| Crystal | Symmetry | System | Functional | Remark | Result | experimental value |
|---|---|---|---|---|---|---|
| TiAl₂BaO₆ | R-3, #148 | - | r2SCAN | doubtful: it includes the strain energy of another functional's geometry | E_form -3.31 eV/atom | - |
| GaSbSe₂Te | R3m, #160 | sheet, 2-layer slab | PBE+D3 | doubtful | WF 5.35 eV | - |
| In3AsP2 | P4mm | - | PET-OMat-S (machine-learned potential) | - | K0 50 GPa | - |
| ordered In₀.₅Al₀.₅N | Cm, #8 | (010) surface, 6.6 Å thick film | HSE06@PBE | - | calculated band gap Eg 2.18 eV | In0.5Al0.5N (alloy, wurtzite, P63mc): optical gap = 2.56 eV (film, sputtered on sapphire, degenerate n-type 10^20-10^21 cm-3, Burstein-Moss shifted) |
| ordered InSe₀.₅S₀.₅ | P-3m1, #164 | - | PBE+D3(BJ) | - | E_form -0.53 eV/atom | - |
| ordered MgIn₀.₅Ga₁.₅O₄ | R-3m, #166 | - | PBE+D3 | - | me* 0.27 m₀ | - |
| fcc cobalt | - | - | MEAM (force field) | - | polycrystalline longitudinal sound velocity 5.946 km/s; S-wave velocity of the polycrystalline material 3.162 km/s; elastic Debye temperature θD 472.2 K | Debye temperature = 410 K (cubic); Co (P63/mmc): transverse speed of sound = 3000 m/s; Co (hcp, P63/mmc): longitudinal speed of sound = 5730 m/s (293 K) |
| diamond-cubic germanium | - | - | SevenNet-l3i5 (machine-learned potential) | - | polycrystalline longitudinal sound velocity 4.352 km/s; S-wave velocity of the polycrystalline material 2.296 km/s; elastic Debye temperature θD 265.9 K | longitudinal speed of sound = 5400 m/s, transverse speed of sound = 3.26 km/s, Debye temperature = 370 K (diamond, 0 K) |
| TiZrN | Cmmm, #65 | (010) surface, 15.4 Å thick film | LDA | - | electronic density of states near the Fermi level (within about 0.2 eV) 0.830 states/eV per atom | - |
| Al₃P₂As | Imm2, #44 | (010) surface, 11.8 Å thick film | PBE | - | ionization potential (IP) 5.48 eV | - |
| InGaO3 | R-3 | Zn substituting for Ga, 1 in 8 | PBE | - | ΔE_sub 2.89 eV | - |
| Zn₂MgO₃ | P2₁, #4 | neutral Zn_Mg, 24-atom supercell | HSE06@PBE | - | calculated widest gap in the density of states around EF 3.098 eV; calculated energy gap between occupied and unoccupied states 3.098 eV | Zn2MgO3 (alloy, P63mc): band gap = 3.99 eV (film, optical transmission) |